First-principles data

Within r2SCAN+D3(BJ), laitakarite (Bi4Se3) (R-3m) (+2.4% uniaxial strain along [11-20], other dimensions held) is found to have a mean NN distance of 2.948 Å, a minimum first-shell distance around Bi of 2.884 Å and a maximum distance from Bi to its first-shell neighbors of 3.108 Å.

Cs2Te3 (Cmc21, no. 36) (+2% uniaxial strain along [100], other dimensions held) was studied in SCAN, where its orientationally averaged effective hole mass (harmonic average) equals 1.370 m₀.

Within r2SCAN, CV2Zr (Cmcm, no. 63) is found to have a mass density of 6.624 g/cm³, a mean NN distance of 2.282 Å, an a-axis lattice constant of 3.176 Å, a unit-cell edge length b of 9.246 Å, a c lattice constant of 7.005 Å and a mean distance between the zirconium site and the 15 closest atoms of 2.867 Å.

3R-calcium digermanide was studied in r2SCAN, where its volume per atom equals 24 Å3/atom.

Within B1WC, XeF2 (xenon difluoride) (I4/mmm, no. 139) (at 4 GPa) is found to have a calculated band-gap energy of 3.9 eV.

Within PBEsol, Ag3CeSb2 (P-3m1, no. 164) is found to have a volume per atom of 22 Å3/atom.

Within PBEsol, Cu5La (F-43m, no. 216) is found to have a lowest zone-centre optic mode frequency (negative when imaginary) of 88.80 1/cm.

Within LDA, C18H12N2Se2 (P-1, no. 2) (at 6 GPa) is found to have a density of states within about 0.4 eV of the Fermi energy of 0.056 states/eV per atom.

K2TaBiSe6 (R3) was studied in r2SCAN (remark: doubtful: the cells may differ in a second way, such as a distortion that only some of them made, so their differences needn't come from the stated change), where its formation energy from the elements equals -0.7 eV/atom.

AuTa2 (Fmmm, no. 69) was studied in r2SCAN, where its density of states within about 0.2 eV of the Fermi energy equals 0.606 states/eV per atom and its average electron speed at the Fermi level equals 5.418 10⁵ m/s.

Within HSE06, IrO6PtRa (P-31c, no. 163) (remark: doubtful: the run may have ended in a false, metastable or unconverged electronic or spin state) is found to have a magnetization M of 0.1 μ_B/atom.

CsICl6 (R-3) (-4.5% biaxial strain in the (0001) plane) was studied in mBJ, where its strong-absorption edge at α = 10 × 10⁴ cm⁻¹ equals 2.951 eV, its spectral reflectance at 589 nm equals 15.45 %, its refractive index at 589 nm equals 2.295, its imaginary part of the refractive index at 589 nm equals 0.000, its refractive index at 193 nm equals 0.069 and its imaginary part of the refractive index at 193 nm equals 0.000.

Cd3MgS2Te2 (Pm, no. 6) was studied in HSE06, where its volume per atom equals 30 Å3/atom.

Zn4O3Se (I-42m) was studied in PBEsol, where its formation energy from the elements equals -1.2 eV/atom.

Within SOGGA11, Ge3HfNb2Si3 (C2, no. 5) is found to have a volume per atom of 16 Å3/atom.

Within HISS, melilite-type Ge2MnOS6Sr2 (spins alternating (100) planes) is found to have a calculated minimum vertical band gap of 4.085 eV and a highest spin moment of any atom of 4.471 μ_B. As measured, Ge2MnOS6Sr2 (P-421m) has a band gap of 3.51 eV (optical).